When orthorhombic Ga7AlP6As2 (space group No. 35) is calculated with HSE, the length of lattice vector a is 7.806 Å, the b-axis length is 7.806 Å and the cell length c is 11.04 Å.
When a neutral Al vacancy (next to 6 Al, 2 Co, 4 Ni and 2 Ru) in Ru3CoNi2Al6 (space group Amm2) (24-atom cell, from the pure elements) is calculated with HSE (remark: doubtful: it includes the strain energy of another functional's geometry), the E_f is 4.38 eV.
When Y_Te in α-TeO2 (1 out of 8) is calculated with vdW-DF3-opt2 (remark: doubtful: it includes the strain energy of another functional's geometry), the substitution energy is -6.00 eV.
We ran GGA-PBEsol on trigonal ordered Cd0.5Hg0.5Te (space group No. 156) and found that its average volume per atom is 34.4 Å³/atom.
We ran WC on a (100) slab of orthorhombic BaCaCdSb2 (barium calcium cadmium antimonide) (space group No. 36) (9.4 Å thin film) and found that its electron affinity (EA) is 2.62 eV.
When V_Pt^{0} (site 1 of 4) in monoclinic intermetallic Pt2Cu3 (space group No. 6) (30-atom supercell, Cu-rich conditions) is calculated with GGA-PBEsol, the E_f is 1.40 eV.
We ran B1WC on tetragonal KCuO (potassium copper oxide) (space group No. 139) and found that its computed widest DOS gap near the Fermi level EF is 2.745 eV and its computed energy gap between occupied and unoccupied states is 2.745 eV.
When a (100) slab of tetragonal SrIr2Si2 (strontium iridium silicide) (space group No. 139) (8.2 Å thin film) is calculated with GGA-PBEsol, the E_vac − EF is 4.09 eV.
When monoclinic intermetallic CePd2Al8 (space group No. 12) is calculated with rVV10, the net spin moment is 0.07 μB/atom.
When a (0001) slab of hexagonal BaMn3As3 (barium manganese arsenide) (space group No. 176) (4.1 Å thin film) is calculated with PBEsol+DMFT, the highest long-lived on-site d-electron moment in the paramagnetic (PM) phase is 0.660 Bohr magnetons and the max. d-shell μ_inst is 2.141 Bohr magnetons.
We ran HSEsol on the (100) surface of Pt4Ni5 (space group I4/mmm) (11.7 Å film) (remark: doubtful: it includes the strain energy of another functional's geometry) and found that its surface energy σ is 1.86 J/m2.
We ran GFN1-xTB (tight binding) on monoclinic Al3BP4 (space group No. 8) and found that its average volume per atom is 19.0 Å³/atom.
When a nanosheet of Hf2ZrSe6 (hafnium zirconium selenide) is calculated with HSE, the electron affinity (EA) is 4.78 eV.
We ran WC on orthorhombic CsLiFeS2 (cesium lithium iron sulfide) (space group No. 67) and found that its largest on-site spin moment is 3.158 Bohr magnetons.
When Rh_Au^{0} in tetragonal intermetallic Rh5AuIn4 (space group No. 123) (40-atom supercell, referenced to the pure elements) is calculated with r²SCAN, the E_f is 0.86 eV.
We ran r²SCAN on trigonal YScAu2Ge2 (yttrium scandium gold germanide) (space group No. 156) and found that its formation energy is -0.86 eV/atom.
When a nanosheet of rhombohedral Hf3VTe8 (hafnium vanadium telluride) (space group No. 166) (1L nanosheet) is calculated with MACE-MPA-0 (machine-learned potential) (remark: doubtful: it includes the strain energy of another functional's geometry), the formation energy is -0.70 eV/atom.
We ran PET-OMAD-S (machine-learned potential) on a (110) slab of orthorhombic intermetallic Rh2Sn (space group No. 62) (10.0 Å thin film) and found that its surface energy σ is 1.72 J/m2.
When Si_Bi in rhombohedral SrBi2Al2O7 (strontium bismuth aluminum oxide) (space group No. 155) (1 out of 8) is calculated with GGA-PBEsol, the net spin magnetisation per cell is 1 Bohr magnetons and the largest on-site spin moment is 0.103 Bohr magnetons.
When rhombohedral CrSb3SeS7 (space group No. 160) is calculated with r²SCAN+rVV10, the average volume per atom is 22.7 Å³/atom.
We ran r²SCAN on Al_Zn in tetragonal BaZnGe3 (barium zinc germanide) (space group No. 107) (1 out of 5) and found that its length of lattice vector a is 4.764 Å, its cell length c is 9.986 Å, its average nearest-neighbor distance at the 5-coordinate dopant site is 2.644 Å and its relative change in volume per atom is 0.549 %.
We ran GGA-PBEsol on Pd_Ta^{0} in tetragonal intermetallic TaNb6Pd (space group No. 139) (cell size N_atoms = 32) and found that its density of electronic states g(E) within roughly 0.4 eV on either side of the Fermi level is 0.924 states/eV per atom.
When V_Sn^{0} (site 2 of 3) in tetragonal ordered Sn0.3125Ge0.6875 (space group No. 115) (cell size N_atoms = 32) is calculated with HSE (remark: doubtful), the net spin magnetisation per cell is 0.248 Bohr magnetons and the largest on-site spin moment is 0.013 Bohr magnetons.
When monoclinic CaLa2HfO6 (calcium lanthanum hafnium oxide) (space group No. 14) is calculated with r²SCAN, the length of lattice vector a is 5.785 Å, the b-axis length is 6.002 Å and the cell length c is 10.13 Å.
We ran SevenNet-l3i5 (machine-learned potential) on orthorhombic La2GaTe (lanthanum gallium telluride) (space group No. 63) and found that its bulk modulus is 46 GPa.
We ran GGA-PBEsol on V_Hf^{0} (7-fold site) in orthorhombic Hf2BN (space group No. 63) (32-atom supercell, referenced to the pure elements) and found that its E_f is 4.53 eV.
When rhombohedral intermetallic RuCuZn2 (space group No. 166) is calculated with HSE, the average Fermi velocity is 6.976 10⁵ m/s.
We ran r²SCAN on As_Si (site 2 of 5) in hexagonal GeSi5 (space group No. 187) (1 out of 40) (remark: doubtful: the moment doesn't fit the electron count, so bands are partly filled on this k-mesh) and found that its net spin magnetisation per cell is 0.742 Bohr magnetons and its largest on-site spin moment is 0.033 Bohr magnetons.
We ran r²SCAN on a (11-20) slab of trigonal BaIrSbO6 (space group No. 149) (8.0 Å thin film) and found that its largest on-site spin moment is 0.484 Bohr magnetons.
When D019 Fe3Ge is calculated with MS0, the density of electronic states g(E) within roughly 0.4 eV on either side of the Fermi level is 0.579 states/eV per atom, the spin polarisation near the Fermi level is -8.42 % and the largest on-site spin moment is 2.374 Bohr magnetons. In the lab, it shows an ordered moment of 2 μB (hexagonal kagome, Mn3Sn type, for Fe).
When S_Te (next to 1 Cd, 2 Hg and 1 Mg) in monoclinic MgCd2HgTe4 (magnesium cadmium mercury telluride) (space group No. 6) (1 out of 16) is calculated with HSE (remark: doubtful: it includes the strain energy of another functional's geometry), the substitution energy is -0.06 eV.
When a (100) slab of tetragonal La3GeN (space group No. 127) (7.0 Å thin film) is calculated with HSE, the computed bandgap is 0.00 eV.